Simulation summary

[GGA-PBEsol] CaWO4 [I41/a]: mean atomic volume = 12.8 Å3/atom; vs experiment: volume 13.03 Å³/atom (diffraction)
[r²SCAN] CdZn₆Se₇ [R3m, No. 160]: mean atomic volume = 23.5 Å3/atom